With r2SCAN, we obtain for Co₄WTa₅ [#123] (remark: doubtful: a missing or small moment may come from starting with too little spin, or none) an average DOS within approximately ±0.2 eV of the Fermi level of 1.059 states/eV per atom.
Calculations on Bi₂Au₃KRb₂ [#166] ([0001], [112̄0] shear strain component = +1.5%) with TPSSh yield a calculated energy gap of 1.48 eV.
Calculations on cadmium cyanamide [#166] (-2.4% equibiaxial strain in (0001), other strain components zero) with PBEsol yield a calculated minimum direct energy gap of 2.508 eV.
With MACE-MPA-0 (machine-learned potential), we obtain for double perovskite barium calcium tungstate [#225] (remark: without LO-TO splitting) an ω_max(Γ) of 800 1/cm. In the lab, Ba2CaWO6 (Fm-3m) shows a highest zone-centre phonon of 838 cm⁻¹ (powder, Raman).